Simulation summary

FeKO₂ (space group Pbca) by revPBE (remark: in its own antiferromagnetic order) => net spin moment 0.00 Bohr magnetons per atom
Mn₂BaSb₂ (space group I4/mmm) by RPBE (remark: in its own antiferromagnetic order) => net spin moment 0.00 Bohr magnetons per atom
Ni3S2 (space group R32) by PBE => net spin moment 0.00 Bohr magnetons per atom
perovskite TiYO₃ (space group Pnma) by revPBE+D3 => net spin moment 0.20 Bohr magnetons per atom; vs observed: saturation moment per atom = 0.16 μB (orthorhombic GdFeO3-type perovskite, single crystal, magnetometry)
Al₂Co₃Si₃O₁₂ (space group Ia3̄d) by r2SCAN+rVV10 (remark: in its own antiferromagnetic order) => net spin moment 0.00 Bohr magnetons per atom
Sc3CrO6 (space group R-3) by AM05 => net spin moment 0.30 Bohr magnetons per atom
Fe₂SrAs₂ (space group I4/mmm) by LDA => net spin moment 0.00 Bohr magnetons per atom
C15 Co₂Ta (space group Fd3̄m) by AM05 => net spin moment 0.20 Bohr magnetons per atom